crystal, symmetry, system, measured, theory, remark, result
InGaAlSb3, Cm, -, -, PBEsol, without LO-TO splitting, maximum zone-center phonon frequency (no LO-TO splitting) 306 1/cm
NiAs-type nickel(II) selenide, -, -, volume 15.55 Å³/atom (diffraction), PBE, -, mean atomic volume 15.5 Å³ per atom
NbHfN2, Cm, +2% (001) biaxial strain, -, PBEsol, -, mean atomic volume 11.2 Å³ per atom
Ga2NP, P-4m2, -, -, PBEsol, -, a-axis lattice constant 3.523 angstrom; lattice parameter c 4.954 angstrom; D_calc 4.981 g/cm3; mean NN distance 2.099 angstrom
Ag3Pt, Pm-3m, +2.25% biaxial strain in the (001) plane, -, PET-OMAD-S (machine-learned potential), -, mean atomic volume 16.3 Å³ per atom
B2 silver(I) fluoride, -, "(001) biaxial strain, ε∥ = +2%, ε⊥ = 0", -, PBEsol, -, mean NN distance 2.591 angstrom; minimum first-shell distance around F 2.591 angstrom; largest F–ligand distance in the first coordination shell 2.591 angstrom
TiO2 (titania), Fd-3m, -1.2% (001) biaxial strain, -, Buckingham (force field), -, energy relative to the unstrained structure 0.669 meV atom⁻¹; mean in-plane normal stress in the tension-positive convention -0.348 GPa
ordered Si0.5Ge0.5, P-3m1, -4.5% uniaxial strain parallel to [0001], -, PBEsol, -, "energy relative to the unstrained structure 24.04 meV atom⁻¹; uniaxial stress (+ tensile, − compressive) -7.820 GPa"
A15 Mo3Ge, -, -, -, PBE, -, mean atomic volume 15.2 Å³ per atom
Cd6Ni16Ge7, Fm-3m, -, -, PBE, -, E_f -0.21 eV/atom
ordered Cd0.25Zn0.75Se, P3m1, -, "Cd0.25Zn0.75Se (alloy, F-43m): band gap 2.46 eV (film, 15 K, photoluminescence)", HSE06@PBE, -, "calculated direct gap Eg,dir 1.623 eV"
TiAlGeN, P-6m2, at 1.5 gigapascals, -, rev-vdW-DF2, -, mean atomic volume 15.9 Å³ per atom
CdCl2 (cadmium(II) chloride), -, 2D slab, -, revTPSS, -, "calculated direct gap Eg,dir 4.237 eV"
WMoS2Se2, -, "sheet, +1.5% biaxial strain in its plane", -, HSE06@PBE, -, calculated energy band gap 1.86 eV
GeTi2SnS6, P4/mmm, -, -, PBEsol, -, D_calc 3.931 g/cm3; mean NN distance 2.515 angstrom; a-axis lattice constant 4.663 angstrom; lattice parameter c 9.313 angstrom; average distance from the Ge site to its 12 nearest neighbors 3.267 angstrom
Mg4GeSiO8, P3m1, -, -, PET-OMat-S (machine-learned potential), -, lowest ω_opt(Γ) (< 0 if imaginary) 130.8 1/cm
rhombohedral antimony, -, at 2 gigapascals, "Sb (A7 (Sb-I), R-3m) at ambient pressure: highest zone-centre phonon 149.8 cm⁻¹ (300 K, Raman spectroscopy)", PBE, without LO-TO splitting, maximum zone-center phonon frequency (no LO-TO splitting) 140 1/cm
Zr2Y, R-3m, -, -, PBEsol, -, calculated energy band gap 0.00 eV
tetragonal cerium orthovanadate, I41/amd, +1.6% (100) biaxial strain, unstrained CeVO4 (I41/amd): volume 14.73 Å³/atom (diffraction), SevenNet-l3i5 (machine-learned potential), -, mean atomic volume 14.9 Å³ per atom
ScRh6C2Te2, Pm, -, -, PBEsol, -, mean atomic volume 15.1 Å³ per atom
bcc iron, Im-3m, -, volume 11.73 Å³/atom (diffraction), PBE, -, mean atomic volume 11.4 Å³ per atom
Sb2Se2Te, -, "2D slab, strained -3% along both in-plane axes", -, PBE, -, "calculated direct gap Eg,dir 1.069 eV"
InCuAg2Au, R3m, at 4 gigapascals, -, PBEsol, doubtful, density of states within about 0.2 eV of the Fermi energy 0.265 states/eV per atom
MnHfBa2O6, P4/mmm, -, -, PBE, not the ground state; doubtful, density of states within about 0.2 eV of the Fermi energy 0.236 states/eV per atom; spin polarisation near the Fermi level 71.49 %
AlIn5P6, P3m1, -, -, PBE+D3(BJ), -, electron band mass 0.07 m_0
ScLu2YO6, R3, -1% (11-20) biaxial strain, -, PBEsol, -, mean atomic volume 13.8 Å³ per atom
Sr2HfTiO6, P4/mmm, -, -, PBEsol, -, mean atomic volume 12.8 Å³ per atom
Bi3Sr, Pm-3m, -, -, rSCAN, doubtful: it includes the strain energy of another functional's geometry, E_f -0.45 eV/atom
Sn2PbCaO6, Pmm2, -, -, mBJ, -, electron band mass 0.32 m_0
MgAl2O4 (magnesium aluminum oxide), Imma, -, -, HSE06@PBE, -, calculated energy band gap 6.58 eV
ordered GeS0.5Se0.5, P21/m, -2.4% uniaxial strain parallel to [100], -, rev-vdW-DF2, -, a-axis lattice constant 4.251 angstrom; cell parameter along the b axis 3.827 angstrom; lattice parameter c 10.79 angstrom; D_calc 4.847 g/cm3; mean NN distance 2.496 angstrom; minimum first-shell distance around S 2.445 angstrom
AlB2P2Sb, P3m1, at 5 gigapascals, -, PBE, -, (V − V0)/V0 -4.423 %